When MnC4 (No. 58) (on the lattice of MnB4) is calculated with SevenNet-0 (machine-learned potential), the lowest optical-branch frequency at the BZ center (negative for an imaginary mode) is -498.5 cm^-1.

When BaY2O4 (No. 63) is calculated with GGA-PBEsol, the calculated minimum direct band gap is 2.874 eV.

We ran r²SCAN on Cd2Hg2SSe2Te (No. 5) and found that its ΔHf is -0.47 eV/atom.

We ran WC on MgSO4 (No. 82) and found that its V/N is 14.9 Å³/atom. In experiments on MgSO4 (Pnma), the volume is 11.35 Å³/atom (diffraction).

When LaLuS3 (No. 63) is calculated with r²SCAN, the V/N is 23.6 Å³/atom.

We ran r2SCAN-L on La6N4SeS (No. 12) and found that its DOS within ~0.4 eV of EF is 0.261 states/eV per atom.

We ran r²SCAN on CrIr3 (No. 221) and found that its ΔHf is -0.25 eV/atom.

When TaMo8 (No. 139) is calculated with HSE12, the lowest optical-branch frequency at the BZ center (negative for an imaginary mode) is 133.6 cm^-1.

When Nb5Cr (No. 65) is calculated with PET-OMat-S (machine-learned potential), the GH is 23.54 GPa, the Hill-averaged Young's modulus is 67.65 GPa, the polycrystalline Poisson's ratio ν (Hill average) is 0.437, the longitudinal sound velocity vl (polycrystalline) is 5.038 km s⁻¹, the shear sound speed (polycrystalline) is 1.685 km s⁻¹ and the Debye temperature ΘD from the average sound velocity is 220.9 K.

We ran r²SCAN on Li2YO6I (R-3) (at 4 GPa) and found that its V/N is 11.2 Å³/atom.

When IrAu3 (No. 139) is calculated with r2SCAN+rVV10, the calculated bandgap is 0.00 eV.

We ran r²SCAN on TiTaW4 (Cmmm) and found that its ΔHf is -0.08 eV/atom.